ErOCl (P4/nmm): calculated and measured properties

Lattice constant c: calculated: PBEsol 6.582 Å | expt.: 6.579 Å (powder, Guinier XRD); 6.58 Å (α, PbFCl type)
Lattice constant a: calculated: PBEsol 3.825 Å | expt.: 3.88 Å (α, PbFCl type)